DFT results

According to r2SCAN, neutral O in an interstitial position in Co2 Ni3 Pt2 in C2/m (cell size N_atoms = 28) has a DOS within ~0.4 eV of EF of 0.893 states/eV per atom, an electron spin polarization in an energy window around EF of -69.40 %, a total spin moment per cell of 28.64 μB and a largest atomic spin magnetic moment of 2.121 μB. According to PBEsol, Bi1 K1 Se2 in R3m has an orientationally averaged effective hole mass (harmonic average) of 1.187 m_e. At the PBEsol level, Ta3Nb4CN6 in I4mm shows a bulk modulus K of 336 GPa. At the HLE17 level, Co2 Si3 in P-3m1 shows a DOS within ~0.2 eV of EF of 0.325 states/eV per atom. At the PBEsol level, Ni substituting for V in A15 V3Si in Pm-3n (1 in 24) shows a ΔE_sub of -0.4 eV. According to r2SCAN+rVV10, Pb incorporated on the Ag sublattice in Ag2 Cd1 S4 Si1 in Pmn2_1 (1 in every 8 substituted) has a calculated widest band gap in the vicinity of the Fermi level of 1.531 eV and a calculated HOMO-LUMO gap of 0.000 eV. Measurements on undoped Ag2 Cd1 S4 Si1 (Pmn21) find a band gap of 2.56 eV (powder, diffuse reflectance). According to HSE06, a (001) thin film of Au1 Fe2 Pd8 (thickness ≈ 12 Å, indices referred to the ordered cell, Cu substituted for the outermost Pd) (remark: doubtful: the cells may be in different spin or electronic states, so their differences needn't come from the stated change) has a workfunction of 4.4 eV. At the PET-OMAD-S (machine-learned potential) level, Al1 Ba1 Mg1 Pt2 in I-4m2 shows an average volume per atom of 21 Å^3/atom. At the r2SCAN level, Ag1 Cl6 Na2 Sb1 in R3 shows a unit-cell parameter a of 6.930 Å and a unit-cell edge length c of 18.60 Å. According to PET-MAD-S 1.6 (machine-learned potential), Ti6AuAs2 in P-62m has a Hill shear modulus of 69.71 GPa, a Hill Young's modulus EH of 179.7 GPa, a C11 of 240.6 GPa, a C12 of 100.5 GPa, a C13 of 103.8 GPa and a C33 of 188.1 GPa. At the r2SCAN level, a neutral C vacancy defect (site 3 of 4) in ordered W1.5Mo0.5C in P2/m (cell size N_atoms = 36) shows a DOS within ~0.4 eV of EF of 0.478 states/eV per atom. At the HISS level, the (001) surface of Ba2SnTe3 in C2/c (18.1 Å film) (remark: doubtful: it includes the strain energy of another functional's geometry) shows a surface energy of 0.3 J m-2. According to r2SCAN, P incorporated on the Se sublattice (next to 4 Cd) in Cd3 Se2 Te4 Zn3 in Pm (1 in every 4 substituted) has a unit-cell parameter a of 7.510 Å, a b lattice parameter of 4.354 Å, a unit-cell edge length c of 10.77 Å, a mean dopant-site bond length (CN = 4) of 2.500 Å and a volume change per atom of -1.168 %. According to r2SCAN, Zn incorporated on the Al sublattice (site 2 of 2) in Al4 Ba1 O7 in C2/c (1 in every 8 substituted) has a total spin moment per cell of 1 μB and a largest atomic spin magnetic moment of 0.215 μB. According to r2SCAN, the (100) surface of La1 Mn2 N1 Si1 in Cmcm (film 5.7 angstroms in thickness) (remark: not the ground state) has a DOS within ~0.2 eV of EF of 0.507 states/eV per atom, an electron spin polarization in an energy window around EF of -10.27 % and a largest atomic spin magnetic moment of 3.183 μB. At the r2SCAN level, a neutral Nb vacancy defect (site 2 of 2) in Nb6 O1 in C2/m (cell size N_atoms = 28) shows a maximum host-atom displacement of 0.106 Å. According to r2SCAN, Al1 B1 In1 Sb3 in Cm has a crystallographic density Dx of 5.285 g/cm3, a ⟨dNN⟩ of 2.473 Å, a unit-cell parameter a of 7.298 Å, a b lattice parameter of 12.70 Å, a unit-cell edge length c of 7.408 Å and a β (conventional cell) of 108.6 deg. At the PBEsol level, the (100) surface of Ba1 Ge1 Ir1 Sn1 in P4/nmm (film 8.4 angstroms in thickness) shows a surface energy of 0.7 J m-2. At the MGGAC level, Co2 Mn1 Ni4 Pt1 in Fmm2 shows a DOS within ~0.4 eV of EF of 0.683 states/eV per atom, an electron spin polarization in an energy window around EF of -56.56 % and a largest atomic spin magnetic moment of 3.765 μB. According to PBEsol, Os2Sb2TeS in P-1 has an average electron effective mass of 0.50 m_e. At the r2SCAN level, Rb substituting for Cs in Cs2CaF4 in I4/mmm (1 in 10) shows a ΔE_sub of 0.1 eV. According to r2SCAN, Li incorporated on the Sn sublattice in berndtite (tin(IV) sulfide) in P-3m1 (with 16.7% lithium) has a total spin moment per cell of 3 μB and a largest atomic spin magnetic moment of 0.307 μB. According to PBEsol, the (100) surface of Cs2VOF5 in I4mm (9.3 Å film) has a conduction band minimum below the vacuum level of 4.9 eV. At the v2-sregTM level, the (100) surface of Hf1 Rh2 Y2 in P4/mbm (film 6.9 angstroms in thickness) shows a workfunction of 3.4 eV.